{"formula": "t-HfO₂(100) surface", "case": "5.4 Å slab", "measured": "bulk HfO2 (phase not stated): band gap 5.65 eV (indirect)", "xc": "HSE06@PBE", "computed band gap E_g [eV]": 4.29}
{"formula": "ordered GaP₀.₅As₀.₅(112̄0) surface", "sg": "P3m1, #156", "case": "5.9 Å slab", "measured": "bulk GaP0.5As0.5 (alloy, F-43m): band gap 2.0 eV (300 K)", "xc": "DFT-PBE", "computed band gap E_g [eV]": 0.96}